When the (110) surface of MnFe2PtNi2 (P4mm) (5.6 Å film) is calculated with HSE (remark: not the ground state), the calculated VBM–CBM gap is 0.0 eV.

When the (100) surface plane of IrSn4 (P4/nbm) (thickness t = 9.5 Å) is calculated with HSE, the calculated VBM–CBM gap is 0.0 eV. In experiments on bulk IrSn4 (I41/acd), the band gap is 0 eV (a metal, no gap).